M06-2X gives Hf4ZrTiN4O6 (Cm) (at 6 GPa) a calculated Eg (direct) of 6.751 eV and an optical transition energy (median) of 12.06 eV.
r2SCAN predicts that ordered AlAs0.5Sb0.5 (R3m) has a formation enthalpy of -0.40 eV per atom.
SevenNet-l3i5 (machine-learned potential) gives dicopper tin trisulfide (Immm) a formation enthalpy of -0.18 eV per atom. Measurements on Cu2SnS3 (Cc) find a formation enthalpy of -263.8 kJ/mol (powder, measured enthalpy of 2CuS + SnS reaction).
r2SCAN predicts that Pb3HgTe4 (R-3m) has a volumetric mass density of 8.349 g/cm^3, an average nearest-neighbour interatomic distance of 3.194 Å, a length of lattice vector a of 4.556 Å, a length of lattice vector c of 44.24 Å and a ⟨d⟩ from the Hg site to its 6 NNs of 3.113 Å.
HSE06 predicts that SrSnO3 (Imma) (at 7.5 GPa) has a largest O–ligand distance in the first coordination shell of 2.028 Å and a relative volume change of -4.092 %.
rev-vdW-DF2 predicts that arsenic dioxide (Pmna) has an atomic volume of 13.8 Å³/atom. When AsO2 (Pnma) is measured, the volume is 13.63 Å³/atom (diffraction).
HSE06+D3(BJ) predicts that C18H12P4 (P-1) (remark: doubtful: it includes the strain energy of another functional's geometry) has a formation enthalpy of 0.24 eV per atom.
HISS predicts that LuGeSi (Cmcm) has a calculated E_gap of 0.00 eV.
PBEsol predicts that TiV2Mo (Immm) (at the lattice parameters of TiV2Cr) has a bulk modulus of 245 GPa.
r2SCAN gives Cd7BeS6Se2 (P3m1) (-2% biaxial strain in the (11-20) plane) an electron effective mass of 0.17 m_e.
HSE06 predicts that Cu3AsSeS3 (Aem2) (remark: doubtful: it includes the strain energy of another functional's geometry) has a formation enthalpy of -0.27 eV per atom.
r2SCAN predicts that MgCo6GaC2 (Fm-3m) (NM calculation) has a density of electronic states g(E) within roughly 0.2 eV on either side of the Fermi level of 0.785 states/eV per atom and a ΔE vs. the FM-initialized calculation of 73.94 meV per Co atom.
r²SCAN+SOC predicts that Ga2As2Se3Te3 (P2/m) (+1% uniaxial deformation along [010]) has a density of electronic states g(E) within roughly 0.2 eV on either side of the Fermi level of 0.308 states/eV per atom.
HSE06+D3(BJ) predicts that C10F8 (P21/c) (+0.8% uniaxial strain along [010]) has a calculated E_gap of 4.07 eV.
PBEsol predicts that Sc4SiGeO10 (I-4m2) (+1.5% shear strain between [110] and [001]) has a calculated E_gap of 2.70 eV.
PET-MAD-S 1.6 (machine-learned potential) predicts that Sn2Pb2SeTe3 (C2/m) has a formation enthalpy of -0.43 eV per atom.